Simulation summary

PBE run on SiGe [P-3m1] finished: B0 = 74 GPa
PBE run on In2GaAlS6 [P-6m2, no. 187] finished: B0 = 74 GPa
rVV10 run on PdTe2 [Pbca, no. 61] (remark: doubtful: differences from other cells or methods may come from unequal k-meshes, smearings or other settings) finished: B0 = 71 GPa; vs measured: PdTe2 (trigonal CdI2 type, P-3m1): bulk modulus 102 GPa (high-pressure X-ray diffraction)
PET-OMat-S (machine-learned potential) run on Y2GaAlP4 [Cm, no. 8] finished: B0 = 43 GPa
SevenNet-l3i5 (machine-learned potential) run on ordered AlP0.6As0.4 [R3m, no. 160] finished: B0 = 79 GPa
PET-OMat-S (machine-learned potential) run on Ru2RhNi [P3m1] finished: B0 = 250 GPa
PET-OMat-S (machine-learned potential) run on MgVHg6 [P-6m2, no. 187] (remark: doubtful: it relaxed to a cell whose proportions differ from the given one's by over 8%) finished: B0 = 42 GPa
PBE run on wurtzite ZnSe finished: B0 = 57 GPa; vs measured: ZnSe (zincblende, F-43m): bulk modulus 62.4 GPa
PET-OMat-S (machine-learned potential) run on Pb2WMoO8 [I-4, no. 82] finished: B0 = 66 GPa
CHGNet 0.3.0+D3(BJ) (machine-learned potential) run on ordered HgS0.5Se0.5 [R3m, no. 160] finished: B0 = 53 GPa
PET-OMAD-S (machine-learned potential) run on Mg6TeS2Se3 [C2, no. 5] finished: B0 = 46 GPa
PET-OMat-S (machine-learned potential) run on VHf2NbO8 [Cmm2] finished: B0 = 201 GPa
MACE-MPA-0 (machine-learned potential) run on Hf2ZrNbO8 [R3m, no. 160] finished: B0 = 259 GPa
PET-MAD-S 1.6+D3(BJ) (machine-learned potential) run on ordered AlSb0.25As0.75 [P-43m, no. 215] finished: B0 = 64 GPa
PBEsol run on WAs [I41md, no. 109], at the lattice parameters of TaAs finished: B0 = 164 GPa
PET-OMat-S (machine-learned potential) run on TaVC2 [P-6m2, no. 187] finished: B0 = 232 GPa
SevenNet-0 (machine-learned potential) run on Be3CuO4 [Amm2, no. 38] (remark: doubtful: the cell is unstable against strain in DFT) finished: B0 = 156 GPa
PBEsol run on BiTiO3 [Pm-3m, no. 221] finished: B0 = 194 GPa
PET-OMat-S (machine-learned potential) run on ScPb2TaO6 [C2/m, no. 12] finished: B0 = 152 GPa
PBE run on GaTaC2 [R3m] finished: B0 = 160 GPa
SevenNet-l3i5 (machine-learned potential) run on CsBa2PBr2 [P-6m2, no. 187] finished: B0 = 21 GPa
MACE-MPA-0 (machine-learned potential) run on MgZnSn2O6 [Cm] finished: B0 = 42 GPa
MACE-MPA-0+D3(BJ) (machine-learned potential) run on TiSnS4 [P3m1] finished: B0 = 46 GPa
PET-OMat-S (machine-learned potential) run on SnSi3C2Ge2 [Cmm2, no. 35] finished: B0 = 93 GPa
PBE run on MgAl2HfO6 [P4/mmm, no. 123] finished: B0 = 199 GPa
SevenNet-0 (machine-learned potential) run on Fe2RuNi [R-3m, no. 166] finished: B0 = 177 GPa
SevenNet-0 (machine-learned potential) run on TaMo [Pm-3m] finished: B0 = 236 GPa
PBEsol run on MoB2 [P63/mmc, no. 194] finished: B0 = 316 GPa; vs measured: MoB2 (R-3m): bulk modulus 299 GPa (powder, synchrotron XRD in a diamond anvil cell)
EAM (force field) run on Cu3Au-type Ni3Pt finished: B0 = 211 GPa
PBEsol run on ScAl5N6 [R3, no. 146] finished: B0 = 186 GPa
GFN1-xTB (tight binding) run on zinc-blende BP [F-43m, no. 216] finished: B0 = 163 GPa; vs measured: bulk modulus 172 GPa
PET-MAD-S 1.6 (machine-learned potential) run on hexagonal GaP finished: B0 = 80 GPa; vs measured: GaP (zincblende, F-43m): bulk modulus 90 GPa (300 K)